First-principles data

Task: estimate the AM05 result for trigonal TiV5 (space group P-3m1, No. 164).
Answer: cell volume per atom 13.5 Å^3/atom

Q: What does rigid-ion Morse (force field) give for MgO (space group P3m1)?
A: The cell volume per atom is 12.1 Å^3/atom.
Measurements on MgO (Fm-3m) find a volume of 9.31 Å³/atom (296 K, diffraction).

Task: estimate the r2SCAN result for trigonal Zr3NbSi2C2 (space group P3m1, No. 156).
Answer: cell volume per atom 15.6 Å^3/atom

Task: estimate the SevenNet-l3i5 (machine-learned potential) result for cubic Ag3PSe4 (space group P-43m, No. 215).
Answer: cell volume per atom 26.2 Å^3/atom

Q: What does PBEsol give for trigonal Mg3STe2 (space group P-3m1, No. 164) (-1% biaxial strain in the (10-10) plane)?
A: The cell volume per atom is 22.5 Å^3/atom.

Task: estimate the MACE-MPA-0 (machine-learned potential) result for trigonal Ba2AgAu (space group P3m1, No. 156).
Answer: cell volume per atom 45.7 Å^3/atom

Q: What does PBEsol give for Ga3Al2N4P (space group R3m) (+0.5% biaxial strain in the (10-10) plane)?
A: The cell volume per atom is 12.6 Å^3/atom.

Q: What does PBEsol give for MgAgBi (space group P63mc)?
A: The cell volume per atom is 24.1 Å^3/atom.

Q: What does PET-OMat-S (machine-learned potential) give for diamond (carbon) (-1.2% uniaxial strain along [111])?
A: The cell volume per atom is 5.6 Å^3/atom.
As measured, unstrained C (Fd-3m) has a volume of 5.67 Å³/atom (diffraction).

Task: estimate the LDA result for monoclinic PtSi (platinum silicide) (space group C2/m, No. 12).
Answer: cell volume per atom 15.8 Å^3/atom
When PtSi (Pnma) is measured, the volume is 14.95 Å³/atom (diffraction).

Q: What does LDA give for CaF2 (space group Fm-3m)?
A: The cell volume per atom is 12.6 Å^3/atom.
As measured, it has a volume of 13.50 Å³/atom (100 K, diffraction).

Task: estimate the r2SCAN result for hexagonal Mo2BSi (space group P63/mmc, No. 194).
Answer: cell volume per atom 13.0 Å^3/atom